Sr2HfTaO6 in C2/m, #12 was studied in DFT-LDA, where its volume per atom equals 12.8 Å3/atom. cubic strontium hafnium oxide was studied in rSCAN, where its electron effective mass m* equals 0.48 mₑ. Within DFT-LDA, Pb2SSe in P4/mmm, #123 (at 2 GPa) is found to have a volume per atom of 25.1 Å3/atom. HfV3Si8 in Amm2, #38 (-1.5% uniaxial strain along [001]) was studied in DFT (PBEsol), where its density of states within about 0.4 eV of the Fermi energy equals 0.526 states/eV per atom, its strain energy per atom equals 1.130 meV per atom and its axial stress under uniaxial loading (tensile positive) equals -1.893 GPa. Ca2LaNbO6 in P4/mmm was studied in r2SCAN meta-GGA, where its density of states within about 0.2 eV of the Fermi energy equals 0.171 states/eV per atom. Within r2SCAN meta-GGA, Ta2VC3 in I4/mmm is found to have a volume per atom of 10.6 Å3/atom. Ag2Hf2O5 in P4/mmm, #123 was studied in RPBE (remark: doubtful: it includes the strain energy of another functional's geometry), where its ΔE_f equals -1.93 eV atom⁻¹. Within PET-OMat-S (machine-learned potential), TaSi4C5 in P3m1 (-1.5% biaxial strain in the (0001) plane) is found to have a volume per atom of 11.0 Å3/atom. Fe2CoNi2 in I4mm was studied in EAM (force field), where its elastic tensor component C44 equals 111.4 GPa, its Poisson's ratio from the Hill-averaged bulk and shear moduli equals 0.338, its longitudinal acoustic velocity (polycrystalline average) equals 5.084 km s⁻¹, its polycrystalline shear wave velocity equals 2.514 km s⁻¹ and its Debye temperature derived from elastic moduli equals 375.1 K. Within MACE-MPA-0 (machine-learned potential), LiNbNCl in P-6m2, #187 is found to have a volume per atom of 12.8 Å3/atom. titanium digermanide in Immm, #71 was studied in PET-MAD-S 1.6 (machine-learned potential) (remark: doubtful: it relaxed to a cell whose proportions differ from the given one's by over 8%), where its ΔE_f equals -0.20 eV atom⁻¹. Within Stillinger-Weber (force field), an atomically thin sheet of WSeTe (+2% biaxial strain in its plane) is found to have a strain energy per atom of 10.23 meV per atom and an average in-plane stress σ_2D (+ tensile, − compressive) of 2.336 N/m. BaNi2Mn2O8 in R-3, #148 was studied in PBE+U, where its length of lattice vector a equals 5.030 angstrom and its lattice parameter c equals 22.69 angstrom. Ti5SiN8 in I-4, #82 was studied in GFN1-xTB (tight binding) (remark: without LO-TO splitting), where its highest Γ-point phonon frequency equals 804 cm⁻¹. Sn2Te3S in Cm, #8 (-3% biaxial strain in the (010) plane) was studied in DFT-LDA, where its density of states within about 0.4 eV of the Fermi energy equals 0.479 states/eV per atom. Cs2AuTlI6 in P4/mmm, #123 (at 8 GPa) was studied in r2SCAN meta-GGA, where its length of lattice vector a equals 5.600 angstrom, its lattice parameter c equals 11.11 angstrom, its density equals 6.809 g/cm^3, its average nearest-neighbour interatomic distance equals 2.985 angstrom, its minimum first-shell distance around Au equals 2.693 angstrom and its first-shell Au bond distance (max.) equals 2.693 angstrom. Within PBE0, HfZrSi2O8 in P2, #3 is found to have a calculated minimum direct energy gap of 6.569 eV. Within PET-OMAD-S (machine-learned potential), Pb2NbZrO6 in Fm-3m, #225 is found to have a volume per atom of 13.7 Å3/atom. Ti4Co7Ge3Si3 in R3m, #160 (-2% biaxial strain in the (0001) plane) was studied in r2SCAN meta-GGA, where its (0001) out-of-plane strain equals 1.191 %. Within DFT-LDA, PtPdTe4 in P21/c, #14 (-1.2% uniaxial strain along [001]) is found to have a strain energy per atom of 0.965 meV per atom and an axial stress under uniaxial loading (tensile positive) of -1.032 GPa. Within PBE+D3(BJ), Hf2Zr2S3Se5 in P3m1, #156 (+1% biaxial strain in the (0001) plane) (remark: doubtful: the gap is so narrow that the bands may be inverted) is found to have a m_h* (harmonic average over directions) of 0.259 mₑ. Within r2SCAN meta-GGA, an atomically thin sheet of BeSiCTe is found to have a ΔE_f of 0.59 eV atom⁻¹. PbSb2O6 in P-31m (+2.4% biaxial strain in the (10-10) plane, other dimensions held) was studied in r²SCAN+rVV10+SOC, where its m_h* (harmonic average over directions) equals 0.684 mₑ, its strain energy per atom equals 11.89 meV per atom and its mean in-plane normal stress in the tension-positive convention equals 5.186 GPa. GaAlPSb in Cm was studied in DFT (PBE), where its mean distance between the phosphorus site and the 4 closest atoms equals 2.447 angstrom. Within DFT (PBE), NiAs-type SnCu (+2.25% uniaxial strain along [0001]) (remark: doubtful) is found to have a strain energy per atom of 3.801 meV per atom. Within rev-vdW-DF2, ZnSnO2 in P4mm, #99 is found to have a volume per atom of 17.3 Å3/atom. ZnAl2P2I2 in P1, #1 was studied in r2SCAN meta-GGA (remark: doubtful: it includes the strain energy of another functional's geometry), where its ΔE relative to the C2 ordered structure (50% unlike pairs) equals 10.13 meV per atom. Within DFT (PBEsol), FePd3 in Pm-3m, #221 (on the lattice of FeNi3) is found to have an average nearest-neighbour interatomic distance of 2.465 angstrom and a mean distance between the palladium site and the 12 closest atoms of 2.465 angstrom. TiNbGe2 in Cmmm, #65 was studied in r2SCAN meta-GGA, where its length of lattice vector a equals 3.648 angstrom, its unit-cell parameter b equals 4.744 angstrom, its lattice parameter c equals 7.583 angstrom, its density equals 7.240 g/cm^3, its average nearest-neighbour interatomic distance equals 2.613 angstrom and its minimum first-shell distance around Ti equals 2.594 angstrom. Within LAK, Pb5CdTe6 in C2/m, #12 (+4.5% uniaxial strain along [010]) is found to have a calculated electronic band gap of 1.21 eV. Within HSE06@PBE, Ru2GeSi in P21, #4 (remark: doubtful: the k-points may have missed a band edge, or a crossing of bands) is found to have a calculated minimum direct energy gap of 0.419 eV. In experiments on RuSi0.5Ge0.5 (alloy, P213), the band gap is 0.2 eV (electrical transport). CaZn2P2 in P-3m1, #164 was studied in DFT (PBE), where its calculated electronic band gap equals 0.81 eV.